DFT results

Hf₂W₂C₃ in C2/m by RPA@r²SCAN => formation energy -0.6 eV per atom
Ni2AuSn4 in R-3m, at 8 GPa by BLYP => density of states within about 0.2 eV of the Fermi level 0.348 states/eV per atom
Sc2PtCu2 in I4/mmm by vdW-DF-cx (remark: doubtful: it includes the strain energy of another functional's geometry) => formation energy -0.7 eV per atom
Ag₃CuY₄Te₈ in P4̄ by r²SCAN => volume 36 Å³ per atom
ordered CeCuAl₀.₅Ga₂.₅ in Amm2 by GGA-PBEsol => volume 18 Å³ per atom
ordered Ge₀.₁₂₅Si₀.₈₇₅ in Cm, +0.8% biaxial strain in the (010) plane by GGA-PBEsol => volume 21 Å³ per atom
LiNa₂F₄ in Fd3̄m by WC => density of states within about 0.4 eV of the Fermi level 1.788 states/eV per atom
Mg₄ZrTaFe₂Rh₈ in I4/mmm by PET-OMat-S (machine-learned potential) => lowest optical phonon at the zone centre (negative if imaginary) 109.8 cm⁻¹
Cr₂InTaO₆ in R3 by r²SCAN => formation energy -2.2 eV per atom
InGeTe₃ in R3̄ by TM => calculated smallest direct gap 0.891 eV
HfTa₂Co₃Zn₆ in Cmm2 by r²SCAN => density of states within about 0.4 eV of the Fermi level 0.573 states/eV per atom
VSnS₄ in I4̄ by r²SCAN => volume 26 Å³ per atom
ordered Zn₀.₃₇₅Hg₀.₆₂₅Se₀.₅Te₀.₅ in P3m1, Cm order with 50% unlike pairs by SOGGA11 => mean electron effective mass 0.05 electron masses
Al₂B₃P₄As in R3m by HSE => calculated band gap 1.2 eV
WGaF₆ in F4̄3m by WC => volume 17 Å³ per atom
corundum-type Mg₄Ta₂O₉, at 12 GPa by r²SCAN => volume 10 Å³ per atom [expt.: Mg4Ta2O9 (P-3c1) at ambient pressure: volume 10.82 Å³/atom (diffraction)]
ordered Ca₃Mo₀.₅W₀.₅O₆ in R3̄, +1% uniaxial strain along [11-20] by GGA-PBEsol (remark: doubtful) => mean electron effective mass 4.51 electron masses
TiPtS₄ in I4₁md by rSCAN => density of states within about 0.4 eV of the Fermi level 0.463 states/eV per atom
W₃Co₃Al₂ in R32 by EAM (force field) => volume 15 Å³ per atom
ordered Ba₀.₂₅Sr₀.₇₅O₂ in Fmmm, -2% uniaxial strain along [001] by G0W0+BSE => binding energy of the lowest direct exciton 1.938 eV, refractive index at 589 nm with excitons 1.719
Hg₂MgSeTe₂ in P3m1 by MS2 (remark: doubtful: it includes the strain energy of another functional's geometry) => formation energy -0.5 eV per atom
Co₄LiGaGe₂ in P4/mmm by HSE => density of states within about 0.2 eV of the Fermi level 0.197 states/eV per atom
Pb₅Te₂I₆ in C2/m by r²SCAN+rVV10 => formation energy -0.8 eV per atom
HgInGa₄Se₈ in P4̄2m, -0.5% biaxial strain in the (001) plane by r²SCAN => volume 27 Å³ per atom